Simulation summary

Task: estimate the r2SCAN meta-GGA result for Ge5SSe2Te2 (space group P1, #1).
Answer: mean atomic volume 25.4 Å³ per atom

Task: estimate the PET-OMat-S (machine-learned potential) result for NTiZr (space group Pmn2_1, #31).
Answer: mean atomic volume 14.3 Å³ per atom

Q: What does RPBE give for AsGa2Sb (space group P3m1, #156)?
A: The mean atomic volume is 27.8 Å³ per atom.

Task: estimate the PET-OMat-S (machine-learned potential) result for B2 NiTi.
Answer: mean atomic volume 13.6 Å³ per atom
Experimentally, NiTi (P21/m) has a volume of 13.70 Å³/atom (diffraction).

Q: What does PBE+D3(BJ) give for MoNbS2Se2 (space group P3m1, #156)?
A: The mean atomic volume is 19.1 Å³ per atom.

Task: estimate the DFT-LDA result for Br2Mn (space group C2/m, #12).
Answer: mean atomic volume 24.4 Å³ per atom

Q: What does PET-OMat-S (machine-learned potential) give for CoFeMnNi (space group Pmm2, #25) ((001) in-plane biaxial strain of -1.6%)?
A: The mean atomic volume is 10.4 Å³ per atom.

Task: estimate the PET-OMat-S (machine-learned potential) result for B11 AgTi (space group P4/nmm, #129) (P = 1.5 GPa).
Answer: mean atomic volume 17.2 Å³ per atom
As measured, AgTi (P4/mmm) at ambient pressure has a volume of 17.17 Å³/atom (diffraction).